First-principles data

* RbKH₂I₄ [I222]: PBEsol formation enthalpy -0.92 eV/atom
* MgZn₄Se₄Te [Imm2]: LDA (remark: doubtful: it includes the strain energy of another functional's geometry) formation enthalpy -0.68 eV/atom
* Ti₃GaC₂ [P6₃/mmc]: LAK formation enthalpy -0.89 eV/atom
* AlGaV₂O₈ [Cm]: PBEsol formation enthalpy -2.42 eV/atom
* La2Y2TeSe3At4 [Cm]: SCAN+rVV10 formation enthalpy -1.82 eV/atom
* HfTa3C4 [Cmmm]: r2SCAN+D3(BJ) formation enthalpy -0.88 eV/atom
* Ti2FeH2 [I4/mmm]: RPA@r2SCAN formation enthalpy -0.37 eV/atom
* BiTeF [P6₃mc]: LDA formation enthalpy -1.20 eV/atom
* SrMnSnSb [Cmcm]: HSE06 formation enthalpy -0.45 eV/atom
* CuZnHgBTe₄ [I4̄]: MS1 (remark: doubtful: it includes the strain energy of another functional's geometry) formation enthalpy -0.09 eV/atom
* ZrAu4Zn3 [P4/mmm]: N12 formation enthalpy -0.29 eV/atom
* CaPtSi2 [P63/mmc]: r²SCAN formation enthalpy -0.77 eV/atom
* Hf2NbSn [P4/mmm]: rSCAN (remark: doubtful: it includes the strain energy of another functional's geometry) formation enthalpy -0.28 eV/atom
* ordered TaSi₀.₅Ge₁.₅ [Cm]: BEEF-vdW formation enthalpy -0.17 eV/atom
* NiMnCr₄Se₈ [F4̄3m]: MACE-MPA-0 (machine-learned potential) formation enthalpy -0.49 eV/atom
* Sc2Al3 [P4/m]: PET-MAD-S 1.6 (machine-learned potential) formation enthalpy -0.45 eV/atom
* GeO₂ [I4/m]: SOGGA formation enthalpy -1.74 eV/atom [expt.: GeO2 (hexagonal, P3121): formation enthalpy = -132.6 kcal/mol]
* GaP [P6₃/mmc]: r²SCAN formation enthalpy 0.01 eV/atom [expt.: GaP (F-43m): formation enthalpy = -103 kJ/mol (from red phosphorus, at 298 K, by solution calorimetry in liquid tin)]
* Lu₃TaN₄ [Cmmm]: PBEsol formation enthalpy -1.78 eV/atom
* SrSc₂HfO₆ [R3̄]: r²SCAN formation enthalpy -3.66 eV/atom
* TiTa2C2 [Immm]: HSE06 formation enthalpy -0.79 eV/atom
* TiWC [Pmn21]: BEEF-vdW formation enthalpy -0.48 eV/atom
* NaGeP [P3m1]: vdW-DF3-opt1 formation enthalpy -0.31 eV/atom
* SnGeTi2O6 [Pm]: LDA (remark: doubtful: it includes the strain energy of another functional's geometry) formation enthalpy -2.54 eV/atom
* CuSc₂O [R3m]: r2SCAN+rVV10 formation enthalpy -1.56 eV/atom
* SnPt₃S₆Se₂ [P3m1]: rVV10 formation enthalpy -0.44 eV/atom
* ReMo₂S₅Te [Cm]: revTPSS (remark: doubtful: it includes the strain energy of another functional's geometry) formation enthalpy -0.59 eV/atom
* Hf₂InN [P6₃/mmc]: HSE06 formation enthalpy -1.08 eV/atom
* Zn6PbS6Se [R3m]: r2SCAN+rVV10 formation enthalpy -0.89 eV/atom
* RbZn₄P₂Bi [R3̄m]: HSE06 formation enthalpy -0.25 eV/atom
* TaNbMo₂C₂ [P3m1]: HSE06 (remark: doubtful: it includes the strain energy of another functional's geometry) formation enthalpy -0.44 eV/atom
* SbNSe [P2₁/c]: PBEsol+D3(BJ) (remark: doubtful: it includes the strain energy of another functional's geometry) formation enthalpy 0.05 eV/atom